Computed values

HSE06+D3(BJ) gives Ga3InTe3Se (space group #156) a theoretical widest DOS gap near the Fermi level E_F of 1.160 eV and a theoretical E_gap (HOMO-LUMO) of 1.160 eV. hybrid DFT (HSE06) gives As incorporated on the Se sublattice (As_Se) (site 2 of 3) in Cd7Se6Te (space group #119) (1 in every 12 substituted) a theoretical widest DOS gap near the Fermi level E_F of 1.085 eV and a theoretical E_gap (HOMO-LUMO) of 0.000 eV. When undoped CdCu2SiS4 (wurtz-stannite, Pmn21) is measured, the band gap is 2.45 eV (300 K, indirect). hybrid DFT (HSE06) predicts that Cl incorporated on the S sublattice (Cl_S) (site 1 of 3) in wurtzite-stannite CdCu2SiS4 (1 in every 16 substituted) has a theoretical widest DOS gap near the Fermi level E_F of 2.013 eV and a theoretical E_gap (HOMO-LUMO) of 0.000 eV. MN15 gives lithium hydrogen selenide (space group #9) a theoretical widest DOS gap near the Fermi level E_F of 5.026 eV and a theoretical E_gap (HOMO-LUMO) of 5.026 eV. GFN1-xTB (tight binding) predicts that SnSi11 (space group #21) has a theoretical widest DOS gap near the Fermi level E_F of 0.230 eV and a theoretical E_gap (HOMO-LUMO) of 0.230 eV. HISS predicts that a neutral O vacancy (site 2 of 2) in NaZnSO4F (space group C2/c) (32-atom cell) has a theoretical widest DOS gap near the Fermi level E_F of 6.519 eV and a theoretical E_gap (HOMO-LUMO) of 6.519 eV. RS-DDH gives GeSi2 (space group I41/amd) a theoretical widest DOS gap near the Fermi level E_F of 0.890 eV and a theoretical E_gap (HOMO-LUMO) of 0.890 eV. As measured, Sc0.20Al0.80N (wurtzite, P63mc) has a band gap of 5.4 eV (film, optical absorption). hybrid DFT (HSE06) predicts that Si substituting for N (site 4 of 5) in ScAl4N5 (space group Cm) (1 in 15) (remark: doubtful) has a theoretical widest DOS gap near the Fermi level E_F of 1.209 eV. DFT (r2SCAN) gives a neutral In vacancy (site 1 of 2) in In2Ga5P4As3 (space group Cm) (28-atom cell) a theoretical widest DOS gap near the Fermi level E_F of 1.052 eV and a theoretical E_gap (HOMO-LUMO) of 0.000 eV. hybrid DFT (HSE06) predicts that Y2Sc3AlN6 (space group Pm) has a theoretical widest DOS gap near the Fermi level E_F of 1.096 eV and a theoretical E_gap (HOMO-LUMO) of 1.096 eV. hybrid DFT (HSE06) predicts that a neutral Cl interstitial (Cl_i) in TlK2SbCl6 (space group #146) (calculated in a cell of 30 atoms) has a theoretical widest DOS gap near the Fermi level E_F of 3.042 eV and a theoretical E_gap (HOMO-LUMO) of 0.000 eV. hybrid DFT (HSE06) predicts that a neutral Ga-on-P antisite in Ga3NP2 (space group Imm2) (30-atom cell) has a theoretical widest DOS gap near the Fermi level E_F of 0.835 eV and a theoretical E_gap (HOMO-LUMO) of 0.835 eV. DFT (r2SCAN) predicts that a neutral vacancy on the Ir sublattice (V_Ir) in IrNaS2 (space group #164) (calculated in a cell of 36 atoms) has a theoretical widest DOS gap near the Fermi level E_F of 1.158 eV and a theoretical E_gap (HOMO-LUMO) of 0.000 eV. Experiment gives CuTa2O6 (phase not stated) a band gap of 2.4 eV. hybrid DFT (HSE06) gives copper(II) tantalate (space group #44) a theoretical widest DOS gap near the Fermi level E_F of 3.151 eV, a theoretical E_gap (HOMO-LUMO) of 3.151 eV and a maximum local spin moment of 0.754 μ_B. In the lab, undoped BiO2 (monoclinic, C2/c) shows an optical gap of 2.0 eV (powder, UV-Vis diffuse reflectance). DFT-PBEsol predicts that Re incorporated on the Bi sublattice (Re_Bi) (6-fold site) in bismuth dioxide (space group #2) (1 in every 12 substituted) has a theoretical widest DOS gap near the Fermi level E_F of 0.416 eV and a theoretical E_gap (HOMO-LUMO) of 0.282 eV. In the lab, undoped Ga4ZnMgO8 (alloy, Fd-3m) shows a band gap of 4.75 eV (optical absorption). r²SCAN+rVV10 gives a neutral vacancy on the Ga sublattice (V_Ga) (4-fold site) in Ga4ZnMgO8 (space group #12) (calculated in a cell of 28 atoms) a theoretical widest DOS gap near the Fermi level E_F of 1.767 eV and a theoretical E_gap (HOMO-LUMO) of 0.000 eV. In experiments on undoped Ag2CdSiS4 (Pmn21), the band gap is 2.56 eV (powder, diffuse reflectance). DFT (r2SCAN) predicts that As substituting for Cd in Ag2CdSiS4 (space group Pmn21) (1 in 4) has a theoretical widest DOS gap near the Fermi level E_F of 0.769 eV and a theoretical E_gap (HOMO-LUMO) of 0.769 eV. DFT-PBEsol gives Mg incorporated on the Ga sublattice (Mg_Ga) (next to 3 As and 1 P) in AlGa2PAs2 (space group #5) (1 in every 12 substituted) a theoretical widest DOS gap near the Fermi level E_F of 1.173 eV and a theoretical E_gap (HOMO-LUMO) of 0.000 eV. CAM-B3LYP predicts that a neutral Sb antisite on the In site (Sb_In) (site 2 of 2) in Al2InSb3 (space group #6) (calculated in a cell of 48 atoms) (remark: doubtful) has a theoretical widest DOS gap near the Fermi level E_F of 2.747 eV. DSH predicts that InCa3N3 (space group #176) has a theoretical widest DOS gap near the Fermi level E_F of 1.782 eV and a theoretical E_gap (HOMO-LUMO) of 1.782 eV. hybrid DFT (HSE06) gives Hf incorporated on the Y sublattice (Hf_Y) in perovskite GaYO3 (1 in every 8 substituted) a theoretical widest DOS gap near the Fermi level E_F of 5.335 eV and a theoretical E_gap (HOMO-LUMO) of 0.000 eV. hybrid DFT (HSE06) gives As incorporated on the Te sublattice (As_Te) in GaAgSeTe (space group #24) (1 in every 8 substituted) a theoretical widest DOS gap near the Fermi level E_F of 1.119 eV and a theoretical E_gap (HOMO-LUMO) of 0.000 eV. hybrid DFT (HSE06) gives Ca incorporated on the Ba sublattice (Ca_Ba) in 2H-barium nickelate (1 in every 6 substituted) a theoretical widest DOS gap near the Fermi level E_F of 3.266 eV and a theoretical E_gap (HOMO-LUMO) of 3.266 eV. DFT-PBEsol predicts that a neutral vacancy on the O sublattice (v_O) (next to 1 V) in WV2HfO10 (space group #75) (calculated in a cell of 28 atoms) has a theoretical widest DOS gap near the Fermi level E_F of 1.377 eV and a theoretical E_gap (HOMO-LUMO) of 0.000 eV. Measurements on undoped GaN (wurtzite, P63mc) find a band gap of 3.51 eV (2 K). HISS gives Sb substituting for Ga in wurtzite GaN (space group P63mc) (1 in 18) a theoretical widest DOS gap near the Fermi level E_F of 2.772 eV and a theoretical E_gap (HOMO-LUMO) of 2.772 eV. Measurements on undoped CaTiO3 (Pnma) find a band gap of 3.5 eV (approximate value). hybrid DFT (HSE06) predicts that Ta incorporated on the Ti sublattice (Ta_Ti) in orthorhombic calcium titanate (1 in every 8 substituted) (remark: doubtful: the moment doesn't fit the electron count, so bands are partly filled on this k-mesh) has a theoretical widest DOS gap near the Fermi level E_F of 3.880 eV, a theoretical E_gap (HOMO-LUMO) of 0.000 eV, a cell spin magnetic moment of 0.500 μ_B and a maximum local spin moment of 0.069 μ_B. DFT (r2SCAN) predicts that Sn incorporated on the In sublattice (Sn_In) (site 2 of 3) in AlGa3In3Sb7 (space group #8) (1 in every 9 substituted) has a theoretical widest DOS gap near the Fermi level E_F of 0.225 eV and a theoretical E_gap (HOMO-LUMO) of 0.000 eV. r²SCAN+D3(BJ) gives Br incorporated on the Cl sublattice (Br_Cl) in OsK2O2Cl4 (space group #139) (1 in every 16 substituted) a theoretical widest DOS gap near the Fermi level E_F of 2.002 eV and a theoretical E_gap (HOMO-LUMO) of 2.002 eV. hybrid DFT (HSE06) predicts that S incorporated on the Te sublattice (S_Te) in Ag2TeI4 (space group #87) (1 in every 4 substituted) has a theoretical widest DOS gap near the Fermi level E_F of 2.327 eV and a theoretical E_gap (HOMO-LUMO) of 2.327 eV. hybrid DFT (HSE06) predicts that Zr incorporated on the Ti sublattice (Zr_Ti) in magnesium hexafluorotitanate (space group #148) (1 in every 4 substituted) has a theoretical widest DOS gap near the Fermi level E_F of 6.870 eV and a theoretical E_gap (HOMO-LUMO) of 6.870 eV. DFT (r2SCAN) predicts that AlAuTi (space group #216) has a theoretical widest DOS gap near the Fermi level E_F of 0.855 eV and a theoretical E_gap (HOMO-LUMO) of 0.855 eV. RS-DDH predicts that a neutral Cu antisite on the La site (Cu_La) in CuLaSrTe3 (space group #2) (calculated in a cell of 36 atoms) (remark: doubtful: the moment doesn't fit the electron count, so bands are partly filled on this k-mesh) has a theoretical widest DOS gap near the Fermi level E_F of 0.690 eV, a theoretical E_gap (HOMO-LUMO) of 0.000 eV, a cell spin magnetic moment of 1 μ_B and a maximum local spin moment of 0.181 μ_B.